Simulation summary

Within r2SCAN+rVV10, CaPbSe2 (space group P4/mmm) is found to have a compression modulus of 54 GPa.
Within r²SCAN, Bi2InO4F (space group P4/mmm) is found to have an enthalpy of formation of -1.65 eV per atom.
Within RPBE, the (10-1) surface of InSn4Bi (space group C2/m) (remark: perhaps lowered by a distortion) is found to have an E_surf of 0.15 J/m^2.
Within HSEsol, MoV7Ti4O28 (space group P1) is found to have a theoretical VBM–CBM gap of 1.29 eV.
SmBN2 (space group R-3c) was studied in r²SCAN (remark: 4f moments left out), where its net spin moment equals 0.00 μB per atom.
VMnO4 (space group C2/c) was studied in r²SCAN, where its atomic volume equals 12.1 Å³ per atom.
Within r2SCAN+rVV10, α-bismuth telluride is found to have an elongation ratio of the Wulff shape of 1, an ECS flatness of 2.682, a percentage area of the main crystallographic form in the equilibrium habit of 51 %, a Wulff-shape surface energy Σγ_hkl A_hkl/ΣA_hkl of 0.29 J/m^2, an energy of formation for a particle 5 nanometres in size of -0.176 eV per atom and a sphericity (Wulff construction) of 0.80.
Within r²SCAN, the MnTa2(001) surface (space group I4/mmm) (treated as non-magnetic) is found to have a WF of 4.39 eV.
Within r²SCAN, Sc3C (space group P-3m1) is found to have an atomic volume of 19.7 Å³ per atom.
Within r²SCAN, Bi2LuO4I (space group P4/mmm) is found to have a density ρ of 8.95 g/cm3, a formation energy ΔEcp relative to the most competing phases of -30 meV per atom and a cohesion energy of 4.75 eV per atom.
the Ga4Ni2Lu3(100) surface (space group Pnma) (treated as non-magnetic) was studied in r²SCAN, where its E_surf equals 1.46 J/m^2.
Within G0W0 from r2SCAN, PbCaTe2 (space group P4/mmm) is found to have a one-shot GW band gap of 1.62 eV.
Within the RPA on formation and cohesion (on r2SCAN's orbitals), AlCo2Ge2 (space group P-3m1) is found to have a RPA cohesive energy of 4.11 eV per atom.
Within r2SCAN+rVV10, TaTiN (space group P4/nmm) is found to have a density ρ of 10.69 g/cm3, a formation energy ΔEcp relative to the most competing phases of 59 meV per atom, a cohesion energy of 7.29 eV per atom and a density of states at the Fermi level of 0.40 per eV per atom.
FeTi4 (space group I4/m) was studied in r²SCAN, where its net spin moment equals 0.14 μB per atom.
The (010) surface of Sr3Cu2Ge3 (space group Cmcm) was studied in the study of adsorption in BEEF-vdW (on RPBE's structures), where its BEEF-vdW error estimate for E_ads(H) equals 0.08 eV.
Within r2SCAN, against HSE06's band edges, a Na interstitial in fergusonite lutetium niobate is found to have a donor level below the CBM of 0.90 eV and a depth of the defect's deepest level from the nearer band edge of 0.90 eV.
Within r2SCAN+rVV10, ZnHf3C2 (space group P63/mmc) is found to have a compression modulus of 158 GPa.
Within r2SCAN+rVV10, the NdTe2Se(010) surface (space group Cmcm) is found to have an E_surf of 0.19 J/m^2.
Within r²SCAN, a F interstitial in Y4Si3 (space group I-43d) is found to have a binding energy Eb of one inserted F atom of 3.74 eV, a relaxation volume Ω_rel of an interstitial fluorine atom of 10.6 Å³ and a change in total cell magnetisation on addition of one fluorine atom of 0.00 Bohr magnetons.
the Ga4Sb3As(100) surface (space group P-43m) was studied in r²SCAN (remark: on (100), C next to Ga, H to As and Ga), where its CH4 dissociation barrier relative to the adsorbed molecule at the r2SCAN level equals 1.74 eV, its kinetic barrier to dissociative adsorption of CH4 gas with the r2SCAN meta-GGA equals 1.638 eV and its r2SCAN TS energy for CH4 dissociation relative to the gas-phase molecule and clean surface equals 1.64 eV.
Sc5As4Te (space group P63/mmc) was studied in r2SCAN+rVV10, where its enthalpy of formation equals -1.60 eV per atom.
The (100) surface of Hf4ZrN5 (space group I4/m) was studied in PBEsol, where its E_surf equals 2.20 J/m^2.
Within HSE06, BaZnC2N4 (space group Pbca) is found to have a theoretical minimum direct band gap of 5.10 eV.
Within PBEsol, FeZr26P27 (space group Fm-3m) is found to have a net spin moment of 0.06 μB per atom.
Within r²SCAN, Ga3Fe10LaC (space group Fmm2) is found to have a maximum atomic magnetic moment μ_max of 2.98 Bohr magnetons, a μ0M of 0.00 T, a magnitude of the spin polarization at the Fermi level of 0.00 % and an energy of the lowest non-ferromagnetic order relative to the ferromagnetic state of -4 meV per magnetic atom.
Within HSE06, OsZr8Hf7O32 (space group P1) is found to have a theoretical VBM–CBM gap of 2.12 eV.
As measured, NbTe2 (C2/m) has a volume of 26.20 Å³/atom (diffraction). monoclinic niobium ditelluride was studied in rev-vdW-DF2, where its atomic volume equals 26.2 Å³ per atom.
Within r²SCAN, the Sn4Tb3Li4(011) surface (space group Immm) (remark: on (011), N next to Li and Tb, H to Sn and Tb) is found to have a dissociative chemisorption energy of NH3 with fragments on neighbouring sites at the r²SCAN level of -1.04 eV.
The (021) surface of HoAu3 (space group Pmmn) was studied in r²SCAN, where its E_surf equals 0.98 J/m^2.
Within r2SCAN+rVV10, MnLi2Br6 (space group R-3) is found to have a maximum atomic magnetic moment μ_max of 3.18 Bohr magnetons, a μ0M of 0.16 T and an energy of the lowest non-ferromagnetic order relative to the ferromagnetic state of 3 meV per magnetic atom.
Within HSE06, Sc10Te19 (space group P42/n) is found to have a theoretical VBM–CBM gap of 0.00 eV.